First-principles data

As2 Cl9 Cs3 [P$\bar{3}$m1] | r²SCAN+rVV10 | density: 3.49 g/cm³ | energy above competing phases: -53 meV/atom | cohesive energy: 3.05 eV/atom
Na1 P3 W2 [P6$_3$/mmc], (0001) surface plane | GGA-PBE | surface energy: 0.7 J/m²
Bi1 Pt2 Sn1 [P$\bar{6}$m2] | GGA-PBEsol | density: 14.00 g/cm³ | states at Fermi level: 0.39 per eV per atom
Pt1 V9 [P4/mmm] | GGA-PBE | volume: 14 Å³ per atom
GaAs–InAs alloy (50% InAs) doped with Zn to 10^19.85 cm⁻³, grown at 500 °C, anion share 0.7 and a hydrogen partial pressure of 10^−1 bar, with a post-growth anneal at 400 °C | VASP (PBEsol with hybrid band edges) | log10 of the holes per cm³: 19.38 | acceptor level: 0.0192 eV | log10 of the compensating charge per cm³: 19.26 | supersaturation: 0.0536 eV
Ba1 I2 O1 Pb1 [C2/m] | r²SCAN+rVV10 | formation energy: -1.8 eV per atom
Ho2 Lu1 Ni2 [C2/m], H$_{\mathrm{i}}$ | r²SCAN (remark: 4f moments left out) | binding energy of one added H atom: 0.95 eV | volume that one added H atom takes up: 4.1 Å³ | change of the cell's net moment with one H atom added: -1.1 μB
In1 O5 Ra2 Sc1 [Ima2] | r²SCAN | formation energy: -2.8 eV per atom
H6 Pt1 Rb2 [Fm$\bar{3}$m] | DD-r²SCANH with spin-orbit coupling | excess of the least direct gap over the band gap by DD-r2SCANH: 0.00 eV
Nb-doped MoSe$_2$ (10^20.3 cm⁻³) grown at 700 °C with an anion share of 0.65 | Our DFT code (r²SCAN) | log10 of the holes per cm³: 20.30 | acceptor level: 0.0840 eV | supersaturation: -0.170 eV
diamond (C), doped with 10^20 cm⁻³ B, grown at 1700 °C | Our DFT code (r²SCAN) | log10 of the holes per cm³: 19.54 | acceptor level: 0.244 eV | log10 of the solubility per cm³: 20.28 | supersaturation: -0.265 eV
Au3Pt/Pd(111) at +1% strain | VASP (RPBE) | d-band centre: -2.90 eV | lowest exchange energy with the second layer: -0.08 eV | height of OH above the scaling line: -0.15 eV | overpotential of oxygen reduction: 0.613 V
marcasite-type OsAs$_2$, (101) surface plane | r²SCAN+rVV10 | work function: 5.0 eV
As1 Te1 Zr1 [Immm], (011) surface plane | r²SCAN+rVV10 | work function: 5.1 eV
Zr2N2ClF [P-3m1], (0001) surface | DD-RSH-CAM, with the vacuum from r²SCAN+rVV10 | ionisation energy by DD-RSH-CAM: 7.68 eV | electron affinity by DD-RSH-CAM: 4.09 eV
C15 NaPt$_2$ | GGA-PBE | volume: 18 Å³ per atom [measured: volume = 17.45 Å³/atom (diffraction)]